Calculated properties

## Ba2SbSnAs (P2_1/m)
DFT (PBEsol) results
V/N: 37.4 Å3/atom

## ordered Ba0.5Ca0.5AgAs (P-3m1), +1.5% [11-20] uniaxial strain
HSE06 hybrid DFT results
V/N: 25.2 Å3/atom

## Pb2GeO4 (Pnma)
DFT (PBEsol) results
V/N: 16.0 Å3/atom

## Sc4AsS4 (C2/m)
MACE-MPA-0 (machine-learned potential) results
V/N: 20.6 Å3/atom

## ordered HgSe0.125Te0.875 (Pmm2)
Stillinger-Weber (force field) results
V/N: 33.0 Å3/atom

## CsPbI3 (Cmcm), -0.8% biaxial strain in the (001) plane
PET-OMAD-S (machine-learned potential) results
V/N: 43.6 Å3/atom
measured: unstrained CsPbI3 (Pnma): volume 47.46 Å³/atom (295 K, diffraction)

## CaMgMo2N6 (P1), -1% biaxial strain in the (010) plane
DFT (PBEsol) results
remark: doubtful: it relaxed to a cell whose proportions differ from the given one's by over 8%
V/N: 13.7 Å3/atom

## Hf4InC3 (P63/mmc)
DFT (PBEsol) results
V/N: 14.8 Å3/atom